Calculated properties

formula; space group; theory; result; expt.
barium zincate (BaZnO2); Cmcm, No. 63; WC; cell volume per atom 15 Å3/atom; BaZnO2 (P3121): volume = 16.84 Å³/atom (diffraction)
MgCd3S4; Pmm2; DFT (r2SCAN); calculated smallest direct gap 2.021 eV; -